First-principles data

Crystal & Symmetry & System & Functional & Remark & V/N [Å³ per atom] & lab value \\
\hline
CuGa4MnSe8 & R3m & biaxial ε∥ = +1.5%, (0001) plane & DFT (PBEsol) & - & 21.4 & - \\
VCrCo6 & P-6m2 & - & DFT (r2SCAN) & - & 10.3 & - \\
C20H8N2S4 & P2_1 & under 3 GPa pressure & PET-OMAD-S+D3(BJ) (machine-learned potential) & - & 9.8 & C20H8N2S4 (P21) at ambient pressure: volume = 12.16 Å³/atom (298 K, diffraction) \\
Zn6CAs2 & P-31m & at 10 GPa & MACE-MPA-0 (machine-learned potential) & - & 15.8 & - \\
VNi & P4/mmm & - & MEAM (force field) & - & 12.4 & - \\
WCo4Ga3 & P4/mmm & - & DFT (r2SCAN) & - & 11.8 & - \\
LiSr2AgO4 & P4/mmm & - & vdW-DF2 & - & 15.0 & - \\
HgMnTe2 & P3m1 & - & DFT (r2SCAN) & not the ground state & 33.8 & - \\
Zr5Rh4Co & P4/mmm & - & DFT (PBEsol) & - & 16.9 & - \\
CeAuGe & P6_3mc & biaxial ε∥ = -1.6%, (11-20) plane & DFT (PBEsol) & - & 21.4 & unstrained CeAuGe (P63mc): volume = 22.79 Å³/atom (diffraction) \\
Mn2Fe3AlS8 & R-3m & - & DFT (r2SCAN) & - & 18.4 & - \\
Sr2AgAl & P2_1/m & - & DFT (r2SCAN) & - & 32.9 & - \\
Ga5Al2As3Sb4 & R3m & - & DFT (PBEsol) & - & 26.2 & - \\
Cu2STe & R3m & - & DFT (PBEsol) & - & 20.0 & - \\
Sn3SeTe2 & I4/mmm & under 1 GPa pressure & SevenNet-0 (machine-learned potential) & - & 30.5 & - \\
Fe6Al2SnPb3 & Imm2 & under 9 GPa pressure & hybrid DFT (HSE06) & - & 17.5 & - \\